According to r²SCAN, Rh₂IrPt₆ (space group P1̄) has a local magnetic moment on Rh of 0.94 μ_B and a local magnetic moment on Ir of 0.56 μ_B. At the r2SCAN+U level, CuCoCrO₄ (space group P4₁22) shows a local magnetic moment on Cu of -0.90 μ_B, a local magnetic moment on Co of 2.42 μ_B and a local magnetic moment on Cr of 2.38 μ_B. At the r2SCAN+U+rVV10 level, RbAg2VBr6 (space group P1) shows a local magnetic moment on V of 1.88 μ_B. According to r2SCAN+rVV10, Cs₂KMnAs₂ (space group Ibam) has a local magnetic moment on Mn of 3.93 μ_B and a local magnetic moment on As of -0.13 μ_B. At the r²SCAN level, Y5Bi (space group Cmmm) shows a local magnetic moment on Bi of -0.04 μ_B. At the r2SCAN+U level, KPb₂NpBr₈ (space group P2/m) shows a local magnetic moment on Np of 3.78 μ_B. According to r²SCAN, La₆CoRh₂ (space group P2₁/c) has a local magnetic moment on Co of 0.09 μ_B. According to r²SCAN, CrPt8 (space group I4/mmm) has a local magnetic moment on Cr of 2.92 μ_B. At the r2SCAN+U+rVV10 level, Hg₃MoTe₂F₆ (space group C2/m) shows a local magnetic moment on Mo of 1.09 μ_B. At the r²SCAN level, Zr₃AuC₂ (space group P6₃/mmc) shows a local magnetic moment on Au of 0.05 μ_B. According to r2SCAN+U, K3Ag2NiF9 (space group P-3m1) has a local magnetic moment on Ag of 0.53 μ_B and a local magnetic moment on Ni of -1.62 μ_B. According to r²SCAN, RhO(PO4) (space group C2/c) has a local magnetic moment on Rh of 0.50 μ_B. According to r²SCAN, Ce₂Sc₃Si₄ (space group Pnma) has a local magnetic moment on Ce of 0.95 μ_B. According to r²SCAN, Fe₄Ir₂InSi (space group P4̄m2) has a local magnetic moment on Ir of 0.38 μ_B, a local magnetic moment on In of -0.04 μ_B and a local magnetic moment on Si of -0.05 μ_B. At the r2SCAN+U level, K₃FeV₂O₈ (space group P3̄m1) shows a local magnetic moment on Fe of 4.05 μ_B and a local magnetic moment on V of 0.05 μ_B. At the r²SCAN level, PdPt₅Ag₂ (space group I4/mmm) shows a local magnetic moment on Pd of 0.13 μ_B. According to r²SCAN, TaNi₄Ir (space group F4̄3m) has a local magnetic moment on Ta of -0.08 μ_B, a local magnetic moment on Ni of 0.41 μ_B and a local magnetic moment on Ir of 0.27 μ_B. At the r2SCAN+rVV10 level, Cs₂LaPuS₄ (space group P2/m) shows a local magnetic moment on Pu of 4.75 μ_B. According to r²SCAN, Fe2P-type MnFeP has a local magnetic moment on Mn of 3.14 μ_B and a local magnetic moment on Fe of 1.51 μ_B. Experimentally, MnFeP (Pnma) has an ordered moment of 2.6 μB (for Mn) and an ordered moment of 0.5 μB (for Fe). According to r²SCAN, VMn₅Al₄ (space group P4/mmm) has a local magnetic moment on V of -1.91 μ_B. At the r²SCAN level, Zr2Fe3Si (space group P63/mmc) shows a local magnetic moment on Zr of -0.59 μ_B and a local magnetic moment on Fe of 2.23 μ_B. At the r²SCAN level, Cs₃NbF₇ (space group Cm) shows a local magnetic moment on Nb of 0.51 μ_B. At the r²SCAN level, L21 Co₂NbGa shows a local magnetic moment on Co of 1.18 μ_B and a local magnetic moment on Nb of -0.11 μ_B. At the r²SCAN level, TiVPd₁₄ (space group P4/mmm) shows a local magnetic moment on V of 1.47 μ_B.